Computed values

Compound  Space group  System  Theory  Result  experiment
Ge3N4  P-6  -  HSE  theoretical band-gap energy 3.0 eV  -
Sn5InHg5Cu12BSe18S6  P1, triclinic  -  r2SCANh  density 6.15 g/cm³; E_compound − E_competing phases 41 meV per atom  -
Se16O31  C2  -  r2SCAN+rVV10  volume per atom 15 Å^3/atom  -
Be2La3B4  P-3m1, trigonal  -  r2SCAN+rVV10  rigidity modulus 35 GPa; Young's modulus (Y) 94 GPa  -
V2Ni3O8  P4_332, cubic  -  HSE  volume per atom 11 Å^3/atom  V2Ni3O8 (Cmce): volume 10.65 Å³/atom (diffraction)
Pt5Ni2Co5  P4/mmm, tetragonal  -  r²SCAN  B0 197 GPa  -
CaScMg7Sn  P4/nmm  -  r²SCAN  magnetization M 0.1 Bohr magnetons per atom  -
Ta16Ca7PoO48  I-42m, tetragonal  -  r2SCANh  enthalpy of formation -3.1 eV per atom  -
Co5FeTi2  P4/mmm, tetragonal  -  r²SCAN  rigidity modulus 82 GPa; Young's modulus (Y) 213 GPa  -
Hf3Mg2Se8  P2_13, cubic  -  HSE  theoretical band-gap energy 1.8 eV  -
BiHg3  P4/mmm, tetragonal  -  r²SCAN  rigidity modulus 6.9 GPa; Young's modulus (Y) 19.1 GPa  -
KMg3PdAs3O12  C2/c, monoclinic  N substituting for O (N_O)  r²SCAN  room-temperature linewidth of the acceptor emission band 0.61 eV  -